At the rev-vdW-DF2 level, Sr_Ca in ordered Ba0.5Ca0.5 [R-3m] (substituted fraction x = 1/16) shows a substitution energy of -0.06 eV. According to DFT (r2SCAN), Ni_Bi in eulytite (bismuth orthosilicate) (substituted fraction x = 1/8) has a largest spin moment on one atom of 1.795 μB. At the DFT (r2SCAN) level, SrAuSbTe3 [P21/m] shows a mean electron mass of 0.25 m_e. According to hybrid DFT (HSE06), a (100)-oriented surface of RhNiP [P4/nmm] (8.7 Å slab) has a work function of 5.04 eV. According to DFT-LDA, Hf_Ba (4-fold site) in palmierite-type Ba3Nb2O8 (substituted fraction x = 1/6) (remark: doubtful: it includes the strain energy of another functional's geometry) has a substitution energy of 3.99 eV. According to MACE-MPA-0 (machine-learned potential), YbAuIn2 [Cmcm] has a volume of 24.1 Å³/atom. Measurements on it find a volume of 23.16 Å³/atom (diffraction). According to hybrid DFT (HSE06), Vac_W^0 (4-fold site) in W4C3 [I4/mmm] (35-atom cell, C-rich growth conditions) (remark: doubtful: it includes the strain energy of another functional's geometry) has a defect formation energy of 1.49 eV. According to HISS, a (100)-oriented surface of MgY4Te5 [I4/m] (9.6 Å slab) (remark: doubtful: it includes the strain energy of another functional's geometry) has a surface energy of 0.48 J/m2. At the DFT (PBEsol) level, Pb6Se5Te [P-3m1] shows a shear modulus (Hill average) of 29.51 GPa, a Young's modulus (Hill average) of 74.41 GPa, an elastic constant C11 of 89.60 GPa, an elastic constant C12 of 25.57 GPa and an elastic constant C13 of 40.62 GPa. According to optPBE-vdW, a (11-20)-oriented surface of BaYZn2Ge2 [P-3m1] (8.5 Å slab) has a density of states within about 0.2 eV of the Fermi level of 0.690 states/eV per atom. At the hybrid DFT (HSE06) level, a (010)-oriented surface of Ga3BNAs3 [Cm] (3.7 Å slab) shows an ionization energy of 5.80 eV. At the DFT (r2SCAN) level, P_O (next to 1 In and 2 Ta) in monoclinic indium tantalate (12.5% P substitution) shows a lattice constant a of 5.068 Å, a lattice constant b of 5.895 Å, a lattice constant c of 5.549 Å, a mean distance from the doped site to its 3 nearest neighbours of 2.526 Å and a change in volume per atom of 12.73 %. According to DFT (r2SCAN), As_Ag in delafossite silver aluminate [R-3m] (substituted fraction x = 1/7) (remark: doubtful: differences from other cells or methods may come from unequal k-meshes, smearings or other settings) has a largest spin moment on one atom of 0.410 μB. At the DFT (r2SCAN) level, a (100)-oriented surface of YAu2Al2 [I4/mmm] (10.2 Å slab) (remark: doubtful) shows a density of states within about 0.2 eV of the Fermi level of 0.581 states/eV per atom. At the hybrid DFT (HSE06) level, MnCu4S5 [I-4] shows a net moment of 0.10 μB/atom. According to DFT (PBEsol), a (100)-oriented surface of HfVO4 [C2/m] (18.1 Å slab) has an ionization energy of 4.43 eV. According to LDA+U, KVS2O8 [R-3] (remark: doubtful) has a calculated widest gap near the Fermi level of 1.725 eV. At the hybrid DFT (HSE06) level, wurtzite-stannite Cu2ZnGeS4 [Pmn21] shows a median energy of the optical transitions of 6.990 eV. According to r2SCAN+SOC, 1T-niobium disulfide has a density of states within about 0.4 eV of the Fermi level of 0.518 states/eV per atom. At the BEEF-vdW level, a (11-20)-cut slab of RuCu (about 8 Å thick, with cobalt in place of the outermost ruthenium) shows a net moment of 0.41 μB/atom. According to hybrid DFT (HSE06), a (110)-oriented surface of NiCuAl2 [Fm-3m] (10.3 Å slab) has a work function of 4.78 eV. At the AM05+SOC level, Ti_Ag in L12 Pt3Ag [Pm-3m] (substituted fraction x = 1/8) shows a density of states within about 0.4 eV of the Fermi level of 0.922 states/eV per atom. At the DFT-LDA level, the (110) surface of CaHf4Zn5 [P4/mmm] (7.0 Å film) (remark: doubtful: it includes the strain energy of another functional's geometry) shows a surface energy of 1.94 J/m2. According to MS1, Vac_Hf^0 (next to 6 Hf, 3 Nb and 3 Ti) in Hf2Ti3Nb3C4 [P3m1] (48-atom host supercell) has a density of states within about 0.4 eV of the Fermi level of 0.608 states/eV per atom. At the DFT (PBEsol) level, a (11-20)-oriented surface of CdGaSbTe [R3m] (4.4 Å slab) shows a surface energy of 0.33 J/m2. At the hybrid DFT (HSE06) level, a neutral Mn-on-Bi antisite (site 2 of 2) in MnBi2GeS6 [R3] (30-atom cell) (remark: not the ground state; doubtful: the moment doesn't fit the electron count, so bands are partly filled on this k-mesh) shows a calculated widest gap near the Fermi level of 0.328 eV, a calculated gap between filled and empty levels of 0.000 eV, a net spin moment of the cell of 16 μB and a largest spin moment on one atom of 4.465 μB. According to PET-OMat-S (machine-learned potential), Mn_Fe in FeNi6Ge [P4/mmm] (substituted fraction x = 1/4) has a substitution energy of -0.22 eV. At the DFT (PBEsol) level, Bi_Si in yttrium disilicide (YSi2) [P6/mmm] (substituted fraction x = 1/16) (remark: doubtful) shows a substitution energy of 1.92 eV. At the PET-OMat-S (machine-learned potential) level, Zr2In3 [P4/m] shows a shear modulus (Hill average) of 48.56 GPa, a Young's modulus (Hill average) of 122.0 GPa, an elastic constant C11 of 140.7 GPa, an elastic constant C12 of 47.87 GPa, an elastic constant C13 of 63.10 GPa and an elastic constant C33 of 122.1 GPa. At the DFT (PBEsol) level, Lu2PdCu [Pmc21] shows a density of states within about 0.4 eV of the Fermi level of 0.606 states/eV per atom, a shear modulus (Hill average) of 33.25 GPa, a Young's modulus (Hill average) of 89.21 GPa, a highest zone-centre vibration of the computed cell of 168.4 cm⁻¹, a Poisson's ratio (Hill average) of 0.341 and a longitudinal speed of sound in a polycrystal of 3.562 km/s. According to DFT (PBEsol), a (110)-oriented surface of Fe2Pd3Au [P4/mmm] (3.9 Å slab) has a net moment of 1.23 μB/atom. At the rev-vdW-DF2 level, Li2RuBr6 [R-3] shows a volume of 24.3 Å³/atom.